Simulation summary

r2SCAN meta-GGA predicts that Hg₃STeSe [#4] has a highest zone-centre vibration of the computed cell of 252.0 cm⁻¹ and an energy of mixing from Hg3SSe2 and Hg3STe2 in the Cmc21 structure of 2.521 meV/atom. DFT (PBEsol) predicts that BaScPt₂Zn intermetallic [#119] has a bulk modulus of 86 GPa. DFT (PBEsol) predicts that Ga₄CO₄ [#36] has an electron effective mass of 0.27 m_e. DFT (PBEsol) gives RuPd₅ intermetallic [#189] a shear modulus (Hill average) of 62.97 GPa, a Young's modulus (Hill average) of 172.8 GPa, an elastic constant C11 of 332.7 GPa, an elastic constant C12 of 180.1 GPa, an elastic constant C13 of 163.0 GPa and an elastic constant C33 of 352.3 GPa. r2SCAN meta-GGA gives Al4SnO8 [C2/m] a calculated band gap of 4.37 eV. DFT (PBEsol) gives V₂Zn₅Fe intermetallic [#21] (on the lattice of V2AlZn5) (remark: doubtful) a calculated band gap of 0.00 eV. r2SCAN meta-GGA gives ordered Zr₀.₅Ti₀.₅MoN [#6] a resistivity at 300 K of 36.0 μΩ cm. DFT (PBEsol) gives the strontium calcium lead sulfide Sr₃Ca₃PbS₈ [#166] (remark: doubtful: the gap is so narrow that the bands may be inverted) an electron effective mass of 0.22 m_e. HSE06 hybrid DFT gives InTlBi₂ intermetallic [#122] a formation energy of 0.05 eV/atom. HSE06 hybrid DFT predicts that the tantalum carbide Ta₆C₅ [#12] (-2% biaxial strain in the (001) plane) has a density of states within about 0.4 eV of the Fermi level of 0.258 states/eV per atom, an energy relative to the unstrained cell of 17.37 meV/atom and a mean in-plane stress, positive in tension of -12.05 GPa. HSE06 hybrid DFT gives MgNiGa intermetallic [#107] (remark: without LO-TO splitting) a highest zone-center phonon of 306 cm-1. r2SCAN meta-GGA gives GaAl2N3 [Imm2] (at 3 GPa) a longest distance from N to its first shell of neighbours of 1.952 Å and a change in volume of -1.406 %. PBEsol+D3(BJ)+SOC gives the rubidium lithium tin chloride RbLiSnCl₆ [#149] (-1.6% biaxial strain in the (0001) plane) a calculated band gap of 3.05 eV. DFT-LDA gives the barium calcium hafnium oxide Ba₂Ca₄HfO₈ [#139] (remark: doubtful: the cell and its end members may not have kept one structure) an energy of mixing from Ba6HfO8 and Ca6HfO8 in the Fm-3m structure of 158.4 meV/atom. HSE06 hybrid DFT predicts that ordered In₀.₂₅Ga₀.₅Al₀.₂₅P [#111] (-0.5% biaxial strain in the (001) plane) has a calculated band gap of 2.32 eV. r²SCAN+D3(BJ)-ATM gives low quartz (SiO₂) a volume of 12.4 Å³/atom. Measurements on it find a volume of 12.55 Å³/atom (diffraction).